We ran PBEsol on C15 YFe₂ (space group Fd3̄m) and found that its average volume per atom is 15 A^3/atom.
When ilmenite-type NaBiO₃ is calculated with B3LYP, the average volume per atom is 15 A^3/atom. Experimentally, NaBiO3 (R-3) has a volume of 14.30 Å³/atom (diffraction).
When D024 ZrPd3 (space group P63/mmc) is calculated with HSE06+D3, the average volume per atom is 15 A^3/atom. In experiments on it, the volume is 15.74 Å³/atom (diffraction).
When α-WB (space group I41/amd) is calculated with rev-vdW-DF2, the average volume per atom is 10 A^3/atom. In experiments on WB (I41/amd), the volume is 10.27 Å³/atom (diffraction).
When Co2MnGe (space group Fm-3m) is calculated with B3LYP, the average volume per atom is 12 A^3/atom.
We ran r²SCAN on monoclinic KClO3 (space group P21/m) and found that its average volume per atom is 17 A^3/atom. When it is measured, the volume is 17.05 Å³/atom (diffraction).
We ran BEEF-vdW on cyanospinel K₂Hg(CN)₄ and found that its average volume per atom is 25 A^3/atom. Experiment gives K2Hg(CN)4 (Fd-3m) a volume of 23.61 Å³/atom (diffraction).
We ran PET-OMATPES (a learned potential that was trained on r²SCAN), at its own relaxed structure and not DFT's on α-Na₂B₄O₇ and found that its average volume per atom is 11 A^3/atom. Experiment gives it a volume of 11.34 Å³/atom (298 K, diffraction).
We ran PBEsol on bixbyite-type Tm₂S₃ and found that its average volume per atom is 24 A^3/atom. In experiments on Tm2S3 (Ia-3), the volume is 24.35 Å³/atom (diffraction).
We ran HSEsol on MoPt2-type VPt₂ (space group Immm) and found that its average volume per atom is 14 A^3/atom. Experiment gives VPt2 (Immm) a volume of 14.39 Å³/atom (diffraction).
When monoclinic CePO₄ (space group P2₁/c) is calculated with r²SCAN+U, at 300 K with vibrations, the average volume per atom is 13 A^3/atom. In experiments on it, the volume is 12.50 Å³/atom (diffraction).
When B1 PrAs is calculated with r²SCAN0, the average volume per atom is 28 A^3/atom. Measurements on it find a volume of 26.96 Å³/atom (diffraction).